Task: estimate the PBEsol result for Hf₃Si₄Ge₇ (space group Cm, No. 8).
Answer: volume per atom 18.5 A^3/atom

Task: estimate the PET-OMat-S (machine-learned potential) result for SnFe₃Si (space group R3m, No. 160) (-1% biaxial strain in the (0001) plane).
Answer: volume per atom 14.1 A^3/atom

Q: What does PBE+D3(BJ) give for CdGa2As2 (space group Cmmm) (at 6 GPa)?
A: The volume per atom is 18.8 A^3/atom.

Task: estimate the PET-OMAD-S (machine-learned potential) result for WTeO3Se3 (space group Cmm2) (at 3 GPa).
Answer: volume per atom 23.5 A^3/atom

Q: What does LDA give for strontiofluorite (SrF₂) (-1% biaxial strain in the (110) plane)?
A: The volume per atom is 15.0 A^3/atom.
Experiment gives unstrained SrF2 (Fm-3m) a volume of 15.54 Å³/atom (diffraction).

Q: What does LDA give for Mo2SeTe3 (space group P3m1) (-2% uniaxial strain along [0001])?
A: The volume per atom is 22.2 A^3/atom.

Task: estimate the PBE+U result for VNa₈O₆ (space group P1, No. 1).
Answer: volume per atom 15.1 A^3/atom

Task: estimate the rev-vdW-DF2 result for ZnPbSSe (space group P3m1, No. 156).
Answer: volume per atom 24.5 A^3/atom